Simulation summary

With PBEsol, we obtain for beta-Si3N4 (space group P63/m) (at 16 GPa) a volume change of -5.741 %.

With MS2, we obtain for AuAg2AsS4 (space group P-42m) a computed energy band gap of 0.00 eV.

Calculations on Th2BiPTe2 (space group P-4m2) with LAK yield a DOS near EF (about ±0.2 eV) of 0.379 states/eV per atom.

Calculations on Hf3ZrS8 (space group Pmm2) with SevenNet-0 (machine-learned potential) yield a cell volume per atom of 20.5 Å³/atom.

Calculations on Sn3S5Se (space group P3m1) with PET-OMat-S+D3(BJ) (machine-learned potential) yield a Hill-averaged shear modulus GH of 18.77 GPa, an isotropic Young's modulus in the Voigt–Reuss–Hill (VRH) scheme of 48.17 GPa, a C11 of 124.7 GPa, a C12 of 37.88 GPa, a C13 of 18.69 GPa and a C33 of 27.72 GPa.

Calculations on Ti3Ta3Al2C4 (space group P3m1) (+1% biaxial strain in the (10-10) plane, other dimensions held) with PBE yield a DOS near EF (about ±0.4 eV) of 0.327 states/eV per atom, an energy difference ΔE with respect to the unstrained lattice of 3.188 meV per atom and an average in-plane stress (tensile positive) of 4.416 GPa.

With PBE+D3(BJ), we obtain for As4O3S3 (space group C2) a hole effective mass (harmonic mean over directions) of 1.770 mₑ, a Hill-averaged shear modulus GH of 8.70 GPa, an isotropic Young's modulus in the Voigt–Reuss–Hill (VRH) scheme of 22.51 GPa and a Poisson's ratio (Hill) of 0.293.

Calculations on FeO (space group I-4m2) (at 6 GPa) with revPBE yield a DOS near EF (about ±0.4 eV) of 0.988 states/eV per atom and a highest spin magnetic moment among all atomic sites of 2.554 μB. When FeO (Fm-3m) is measured, the ordered moment is 4.03 μB (for Fe, for the composition Fe₀.₉₉O, at 8 K, by neutron diffraction, on a powder).